[DFT-r2SCAN] FeCuO2 [I-4m2, #119]: volume = 14 Å³/atom; vs observed: FeCuO2 (R-3m): volume 11.41 Å³/atom (diffraction)
[DFT-r2SCAN] SrGeB2O6 [R-3c, #167], non-spin-polarized: volume = 11 Å³/atom
[r²SCAN+rVV10] CuMn [P4/nmm, #129]: volume = 13 Å³/atom
[r²SCAN+rVV10] PaB4H16 [I-42m, #121]: volume = 7 Å³/atom
[DFT-HSE06] AgSrSb [P63/mmc, #194]: volume = 29 Å³/atom; vs observed: volume 27.93 Å³/atom (diffraction)
[DFT-r2SCAN] Si2ON2 [C2/c], no spin: volume = 8 Å³/atom; vs observed: Si2ON2 (Cmc21): volume 11.76 Å³/atom (diffraction)
[r²SCAN+U] AlCrO2(OH)2 [Pm]: volume = 7 Å³/atom
[DFT-r2SCAN] OsBi2LiO6 [P21/c, #14]: volume = 12 Å³/atom
[DFT-r2SCAN] NaGeVO5 [C2/c, #15]: volume = 11 Å³/atom
[r²SCAN+rVV10] AgLiTe [P4/nmm, #129]: volume = 23 Å³/atom
[r²SCAN+rVV10] SnBr2 [Pnnm, #58]: volume = 34 Å³/atom
[r²SCAN+rVV10] CrMnO3 [P-1, #2]: volume = 10 Å³/atom